First-principles data

[PBEsol] cubic NiAl₂ (Fm-3m, #225), on the lattice of Al2Cu: average DOS within approximately ±0.2 eV of the Fermi level = 0.451 states/eV per atom, average band velocity magnitude at E_F = 8.755 10⁵ m/s, largest atomic spin magnetic moment = 0.000 μB
[PBE+D3(BJ)] hexagonal CuSe (P6₃/mmc, #194), started as NiAs type: average DOS within approximately ±0.2 eV of the Fermi level = 0.599 states/eV per atom, average band velocity magnitude at E_F = 5.667 10⁵ m/s, energy relative to the P63/mmc phase = -4.19 meV per atom
[MACE-MPA-0+D3(BJ) (machine-learned potential)] rhombohedral BiAgPI (R3m, #160): cell volume per atom = 26.1 Å³ per atom
[GFN1-xTB (tight binding)] h-BN, +1.2% uniaxial strain along [1-100]: calculated minimum vertical band gap = 3.315 eV [measured: BN (hexagonal layered, P63/mmc): smallest direct gap 6.36 eV (film, 300 K, photocurrent excitation spectroscopy)]
[PBE] CaBi2SnO6 (R-3), +0.75% biaxial strain in the (0001) plane (remark: doubtful): reciprocal of the direction-averaged inverse hole effective mass = 4.489 m0
[PET-OMAD-S+D3(BJ) (machine-learned potential)] cubic InAs (F-43m, #216), -2.4% biaxial strain in the (001) plane: strain energy per atom = 7.188 meV per atom, avg. in-plane stress (+ = tension) = -1.764 GPa
[PBE] tetragonal Pd₂BaP₂ (P4/mmm, #123): frequency of the lowest Γ-point optical mode (negative values denote imaginary frequencies) = 79.43 cm-1
[LDA] tetragonal NbN (I4₁md, #109): cell volume per atom = 10.5 Å³ per atom [measured: NbN (Fm-3m): volume 10.52 Å³/atom (diffraction)]
[PBE+U] cubic TiPbO₃, started as Pm-3m: cell volume per atom = 12.5 Å³ per atom [measured: TiPbO3 (P4mm): volume 12.68 Å³/atom (298 K, diffraction)]
[PET-OMat-S (machine-learned potential)] ScBi2FeO6 (R3): Hill shear modulus = 48.44 GPa, Hill Young's modulus E_H = 125.7 GPa, stiffness matrix element C11 = 205.9 GPa, stiffness matrix element C12 = 105.1 GPa, stiffness matrix element C13 = 50.61 GPa, stiffness matrix element C33 = 141.1 GPa
[PBEsol+D3(BJ)] trigonal Sn₂S₃Se (P3m1, #156), +1.5% biaxial strain in the (11-20) plane: calculated band gap = 0.45 eV
[PBE] trigonal Al₃P₂As (P3m1, #156), +0.8% biaxial strain in the (0001) plane (remark: without LO-TO splitting): ω_max(Γ) = 423 cm-1
[PBE+U] CdCl2-type NiCl2 (R-3m): total magnetic moment per atom = 0.67 μB per atom
[PBE+U] tetragonal HfCoLi₂F₈ (I-4, #82): total magnetic moment per atom = 0.25 μB per atom
[PET-OMat-S (machine-learned potential)] monoclinic SiGe (C2/m, #12), +0.75% biaxial strain in the (100) plane: strain energy per atom = 1.312 meV per atom, avg. in-plane stress (+ = tension) = 1.247 GPa
[r2SCAN] Sn₃HfS₈, free-standing 2D crystal: ionisation energy = 7.08 eV
[PBE+D3] rhombohedral In₂NSb (R3m, #160): cell volume per atom = 24.6 Å³ per atom
[GW (G0W0 from PBE)] trigonal HfSSe (P3m1, #156), +4.5% shear strain between [1-100] and [0001]: calculated band gap = 1.16 eV
[r2SCAN] tetragonal Ge₃Sn (P-4m2, #115) (remark: doubtful: it includes the strain energy of another functional's geometry): ΔH_f = 0.05 eV/atom
[WC] rhombohedral Al₂BiLaO₆ (R32, #155), +3.38% shear strain between [1-100] and [0001] (remark: doubtful: the cells may differ in a second way, such as a distortion that only some of them made, so their differences needn't come from the stated change): electron effective mass = 0.32 m0
[PBE] orthorhombic SnTlZn₃Pt₃ (Amm2, #38): ΔH_f = -0.19 eV/atom
[PBEsol] monoclinic AgW₃Ta (Cm, #8), +2% uniaxial strain along [001], other dimensions held: strain energy per atom = 8.429 meV per atom, longitudinal stress in uniaxial tension (+) or compression (−) = 8.128 GPa
[PET-OMat-S (machine-learned potential)] tetragonal GeSc₂Se₂Te₂ (I-4m2, #119), -1.6% biaxial strain in the (001) plane: strain energy per atom = 6.329 meV per atom, avg. in-plane stress (+ = tension) = -2.453 GPa
[PBE] tetragonal Ni₂Mo (I4/mmm, #139): average DOS within approximately ±0.2 eV of the Fermi level = 0.791 states/eV per atom, average band velocity magnitude at E_F = 1.812 10⁵ m/s
[HSE06@PBE] rhombohedral Li₇SbO₆ (R3, #146), +3.6% shear strain between [1-100] and [11-20]: calculated band gap = 5.49 eV
[rSCAN] MgNiCr4O8 (F-43m): total magnetic moment per atom = 1.01 μB per atom
[GFN1-xTB (tight binding)] rhombohedral Ge₅Si₃ (R3m, #160), +2.25% uniaxial strain along [0001], other dimensions held (remark: doubtful: the gap is so narrow that the bands may be inverted): electron effective mass = 0.27 m0
[LAK] tetragonal PtCo₃Fe₄ (P4/mmm, #123), on the lattice of Fe4Co3Ni: average DOS within approximately ±0.2 eV of the Fermi level = 0.611 states/eV per atom, spin polarisation near the Fermi level = -61.02 %, largest atomic spin magnetic moment = 3.102 μB
[MACE-MPA-0 (machine-learned potential)] double perovskite CuSr₂TeO₆, +0.8% biaxial strain in the (001) plane: cell volume per atom = 13.2 Å³ per atom [measured: unstrained CuSr2TeO6 (I4/m): volume 12.49 Å³/atom (diffraction)]
[r2SCAN] monoclinic AlGaInP₃ (Cm, #8), -0.8% biaxial strain in the (100) plane: a = 13.17 angstrom, b = 3.925 angstrom, length of lattice vector c = 5.567 angstrom, crystal density = 3.875 g cm⁻³, average nearest-neighbor distance ⟨d_NN⟩ = 2.385 angstrom, shortest P–X distance (X in the first shell) = 2.356 angstrom
[PBEsol0] cubic CaSO₄ (F-43m, #216), at 2 GPa: calculated minimum vertical band gap = 7.610 eV
[PBEsol] quartz (SiO₂) (P3₂21, #154), +1.5% biaxial strain in the (11-20) plane, other dimensions held: calculated band gap = 5.72 eV [measured: unstrained SiO2 (quartz, P3121): band gap 9.0 eV (approximate)]